CoAu4 (space group P-1, #2) was studied in PET-OMat-S (machine-learned potential), where its shear modulus (VRH average) equals 18.87 GPa, its polycrystalline Young's modulus (Hill) equals 54.09 GPa, its highest Gamma-point phonon wavenumber of the calculated cell equals 158.9 1/cm, its polycrystalline Poisson's ratio ν (Hill average) equals 0.433, its polycrystalline longitudinal elastic wave velocity vl equals 3.099 km s⁻¹ and its shear sound speed (polycrystalline) equals 1.061 km s⁻¹. rock-salt LiCl (space group Fm-3m) (+2% biaxial strain in the (001) plane) was studied in r²SCAN, where its density ρ equals 2.094 g/cm³. Experimentally, unstrained LiCl (rock salt, Fm-3m) has a density of 2.068 g/cm³ (295 K, X-ray density). half-Heusler ScPtSb (space group F-43m, #216) was studied in GGA-PBEsol, where its density ρ equals 9.557 g/cm³, its average nearest-neighbour interatomic distance equals 2.733 Å, its cell parameter a equals 6.312 Å and its ⟨d⟩ from the Sc site to its 4 NNs equals 2.733 Å. When it is measured, a = 6.312 Å (powder). Within DFT-LDA, LiIO3 (space group P63) (+3% uniaxial strain along [0001], other dimensions held) is found to have an E_strained − E_unstrained of 2.242 meV atom⁻¹ and a uniaxial stress σ (positive in tension) of 2.019 GPa. MnN2O6 (space group Pa-3, #205) was studied in SevenNet-l3i5 (machine-learned potential), where its volume equals 13 Å3/atom. Measurements on MnN2O6 (Pa-3) find a volume of 11.85 Å³/atom (diffraction). AgLiClBr (space group P3m1, #156) was studied in GW (G0W0 from PBE), where its theoretical bandgap energy equals 3.9 eV. CoNi3Si8 (space group Pmmm, #47) was studied in r²SCAN, where its volume equals 13 Å3/atom. Within r²SCAN, ZrTi3Si3Ge (space group Pm) is found to have an enthalpy of formation of -0.8 eV/atom. Within GGA-PBE, ordered GaP0.5As0.5 (space group P3m1, #156) is found to have a volume of 22 Å3/atom. Within GGA-PBE, ordered In0.25Ga0.25Al0.5Sb (space group P-4m2, #115) (remark: doubtful: the gap is so narrow that the bands may be inverted) is found to have a harmonic average of the effective mass of holes over crystal directions of 0.057 m_0. Within DFT-LDA, Li5SbO5 (space group C2/m, #12) (remark: without LO-TO splitting) is found to have a highest phonon wavenumber at q = 0 (without LO–TO splitting) of 679 1/cm. ZnSiO3 (space group Ibam, #72) (+2.4% axial strain along [001] at fixed cross-section) was studied in HSE06@PBE, where its theoretical minimum direct band gap equals 5.276 eV. Within GGA-PBEsol, La2ScIn9 (space group P-3m1) (+3% biaxial strain in the (0001) plane, other dimensions held) is found to have an average nearest-neighbour interatomic distance of 3.232 Å, a minimum distance from In to its nearest neighbors of 3.194 Å and a d_max from In to its first coordination shell of 3.461 Å. Nb5Ti3N8 (space group P2/m, #10) (ε_[010] = -2%, uniaxial) was studied in MACE-MPA-0 (machine-learned potential), where its E_strained − E_unstrained equals 3.467 meV atom⁻¹ and its uniaxial stress σ (positive in tension) equals -5.438 GPa. Si2GeO6 (space group C222, #21) (ε_[100] = +2.4%, uniaxial) was studied in GGA-PBEsol, where its E_strained − E_unstrained equals 2.967 meV atom⁻¹ and its uniaxial stress σ (positive in tension) equals 2.884 GPa. Within PBE+D3(BJ), W3NbS7Se (space group P3m1) is found to have a density ρ of 7.298 g/cm³, an average nearest-neighbour interatomic distance of 2.432 Å, a cell parameter a of 3.204 Å, a c of 24.26 Å and a ⟨d⟩ from the Nb site to its 6 NNs of 2.445 Å. A nanosheet of SrHfTe6 (both in-plane lattice constants changed by +1%) was studied in BLYP, where its average DOS within approximately ±0.2 eV of the Fermi level equals 0.509 states/eV per atom, its E_strained − E_unstrained equals 2.148 meV atom⁻¹ and its average in-plane stress (tensile positive) equals 1.359 N/m. SiO2 (space group Ama2, #40) (biaxial ε∥ = +1%, (100) plane) was studied in GGA-PBEsol, where its d_max from Si to its first coordination shell equals 1.621 Å and its ε⊥ (normal to the (100) plane) equals -0.099 %. ordered KCl0.5Br0.5 (space group R-3m, #166) was studied in GGA-PBE, where its theoretical minimum direct band gap equals 4.412 eV. AlCo (space group P-6m2) was studied in GGA-PBEsol, where its magnetic moment equals 0.3 μB/atom. Within WC, RbCdF3 (space group Pm-3m, #221) (biaxial ε∥ = -0.75%, (110) plane) is found to have an E_strained − E_unstrained of 0.567 meV atom⁻¹ and a half-trace of the in-plane stress tensor (compression negative) of -0.720 GPa. Within HSEsol, AlN (space group P-6m2, #187) is found to have a theoretical minimum direct band gap of 2.726 eV. In experiments on AlN (F-43m), the smallest direct gap is 5.93 eV (film, spectroscopic ellipsometry). ordered Hf0.25Zr0.75O2 (space group Amm2, #38) (biaxial ε∥ = +0.5%, (010) plane) was studied in rSCAN, where its electron effective mass equals 0.89 m_0. MgZn2O3 (space group Imm2, #44) was studied in LAK, where its theoretical bandgap energy equals 2.2 eV. In experiments on MgZn2O3 (alloy, P63mc), the band gap is 3.99 eV (film, optical transmission).